{"formula": "stannite Cu₂HgSiTe₄", "xc": "DFT (PBEsol)", "ΔE_f [eV per atom]": -0.08}
{"formula": "antiperovskite La₃InO", "sg": "Pm3̄m", "case": "at p = 1.5 GPa", "xc": "HSE06 hybrid DFT", "mean density of states in a window of roughly ±0.2 eV centred on E_F [states/eV per atom]": 0.471}
{"formula": "rhombohedral ordered Cd₀.₂₅Zn₀.₇₅Se₀.₇₅Te₀.₂₅", "sg": "R3m", "xc": "PBEsol+D3(BJ)", "ΔE_f [eV per atom]": -0.48}
{"formula": "tetragonal Li₃UO₄", "sg": "I4/mmm", "case": "under uniaxial strain of +3% in the [100] direction", "xc": "PBEsol+U", "magnetic moment [Bohr magnetons per atom]": 0.12}
{"formula": "KRhSe2", "sg": "R-3m", "xc": "rev-vdW-DF2", "conduction-band effective mass [m_0]": 0.29}
{"formula": "TlTeS", "sg": "Cmcm", "case": "at 4.5 GPa", "xc": "MACE-MPA-0 (machine-learned potential)", "frequency of the lowest Γ-point optical mode (negative values denote imaginary frequencies) [cm^-1]": 31.55}
{"formula": "MgAg2SiTe4", "sg": "I-4", "xc": "HISS", "frequency of the lowest Γ-point optical mode (negative values denote imaginary frequencies) [cm^-1]": 31.55}
{"formula": "tetragonal TiPd₂Sb", "sg": "P4/mmm", "xc": "DFT (PBEsol)", "K_0 [GPa]": 163}
{"formula": "Mg2GeO4", "sg": "Imma", "case": "at 8 GPa", "xc": "DFT (PBEsol)", "remark": "without LO-TO splitting", "ω_max(Γ) [cm^-1]": 813, "experiment": "Mg2GeO4 (Fd-3m) at ambient pressure: highest zone-centre phonon 777 cm⁻¹ (powder, Raman)"}
{"formula": "cubic IrSi₂", "sg": "Fm3̄m", "xc": "DFT (PBEsol)", "mean atomic volume [A^3/atom]": 15.2}
{"formula": "Cs2SrCaCl6", "sg": "Fm-3m", "xc": "HSE06 hybrid DFT", "theoretical smallest valence-to-conduction band gap at the same k-point [eV]": 6.491}
{"formula": "orthorhombic ZrSi₂CGe₂", "sg": "Imm2", "case": "-1.5% equibiaxial strain in (100)", "xc": "PET-OMat-S (machine-learned potential)", "remark": "without LO-TO splitting", "ω_max(Γ) [cm^-1]": 702}